## lithium hexahydridoplatinate(IV) (Fm-3m), (111) facet, film thickness 3.8 Å
WC results
E_vac − E_CBM: 2.50 eV

## Ti5In11 (P4mm), Hg substituting for In (site 1 of 7), 1 in 22
LDA results
density of states N(E) averaged over approximately EF ± 0.4 eV: 0.610 states/eV per atom

## ZrCu2Zn (Fm-3m), neutral Zr-on-Zn antisite, 32-atom cell
HSE06 results
density of states N(E) averaged over approximately EF ± 0.4 eV: 0.392 states/eV per atom

## Ta3Sn (Pm-3n)
WC results
mean atomic volume: 18.3 Å³ per atom
experiment: volume 18.36 Å³/atom (diffraction)

## Ag2MnGeTe4 (I-42m), neutral Mn_i, 32 atoms per supercell, pure elements as reference
PBEsol results
energy of formation: 0.97 eV

## LiMnSb (P4/nmm), neutral V_Sb, 24 atoms per supercell, pure elements as reference
PBEsol results
energy of formation: 3.03 eV

## NiSn3 (P6_3/m)
r2SCAN results
a: 7.105 Å
length of lattice vector c: 3.987 Å
density: 7.905 g/cm^3
mean nearest-neighbor separation: 2.723 Å
separation of the closest pair of atoms: 2.723 Å

## Mg3Se2Te (Cc), As_Se (site 1 of 2), 1/16 substitution
SOGGA11-X results
remark: doubtful
computed largest energy gap near the Fermi level: 2.717 eV

## TiNbCN (P4mm), neutral V_Ti (next to 5 C and 1 N), supercell of 32 atoms
PBEsol results
density of states N(E) averaged over approximately EF ± 0.4 eV: 0.355 states/eV per atom

## ScHf4Rh5 (P4/mmm)
r2SCAN results
a: 3.264 Å
length of lattice vector c: 16.10 Å
density: 12.33 g/cm^3
mean nearest-neighbor separation: 2.803 Å
separation of the closest pair of atoms: 2.781 Å

## BaMg2Ag4Zn (R-3m), Li_Ag (13-fold site), 1/16 substitution
PBEsol results
density of states N(E) averaged over approximately EF ± 0.4 eV: 0.440 states/eV per atom

## Nb8Fe (Fmmm)
HISS results
computed VBM–CBM gap: 0.00 eV